formula	space group	system	theory	remark	V/N [Å3/atom]	experiment
AuCl	P4₂/ncm	-	r2SCAN+rVV10	-	24.3	-
CuGaO2	Cmmm	started as Cmmm (form 1)	GGA-PBE	-	13.0	CuGaO2 (R-3m): volume = 11.32 Å³/atom (diffraction)
GeSc₄Te₇	P-3m1	-	rVV10	-	30.3	-
AlTaZrC	P-3m1	-	PET-OMat-S (machine-learned potential)	-	15.9	-
Ga6PAs2Sb3	Pm	-1.5% uniaxial strain along [001]	PET-MAD-S 1.6 (machine-learned potential)	-	25.0	-
Pt	Fm-3m	-	GGA-PBE	-	15.6	volume = 15.09 Å³/atom (diffraction)
TiO₂	Fd-3m	-	GGA-PBEsol	-	24.2	TiO2 (P42/mnm): volume = 10.39 Å³/atom (300 K, diffraction)
ordered Sn₀.₂Si₀.₈C	R3m	biaxially strained by +0.75% in the (10-10) plane	GGA-PBEsol	-	11.5	-
HfZrSn2S8	C2/m	+0.5% uniaxial strain along [010]	GGA-PBE	-	24.3	-
Al₃Ga₄N₇	R3m	-	PET-OMat-S (machine-learned potential)	-	11.3	-
KLiH2S2	P-4m2	-	r²SCAN	-	20.6	-
ordered Ga₀.₅Al₀.₅N	P3m1	under uniaxial strain of +2% in the [0001] direction	GGA-PBEsol	-	11.1	-
HgMnS₂	P-4m2	-	RPBE	not the ground state	25.4	-
WReMoNbS₈	Pmm2	-	LDA	-	16.9	-
zincblende BiGa	-	-	PET-OMAD-S (machine-learned potential)	-	31.6	-
PtHfSi₂	Pmc2₁	-	LDA	doubtful: it relaxed to a cell whose proportions differ from the given one's by over 8%	15.7	-
Ge4Si5C3	P3m1	at 6 GPa	PBE+D3(BJ)	-	15.9	-
CdS	P6₃mc	under uniaxial strain of +1.5% in the [0001] direction	GGA-PBEsol	-	24.7	unstrained CdS (F-43m): volume = 24.81 Å³/atom (diffraction)
rocksalt NaF	-	-	GGA-PBEsol	-	12.4	volume = 12.49 Å³/atom (341 K, diffraction)
MoTiS₄	P-6m2	under uniaxial strain of -1.5% in the [1-100] direction	GFN1-xTB (tight binding)	doubtful: it relaxed to a cell whose proportions differ from the given one's by over 8%	17.5	-
Ti₃HfSe₅O₃	Pmm2	under an applied pressure of 6 GPa	MACE-MPA-0 (machine-learned potential)	-	18.2	-
BiLiS₂	Amm2	-	GGA-PBEsol	-	22.0	-
As₂Se₃	C2/m	-	PET-OMat-S+D3(BJ) (machine-learned potential)	-	23.2	volume = 23.13 Å³/atom (diffraction)
TiSiC2	P-4m2	-	GGA-PBE	-	11.9	-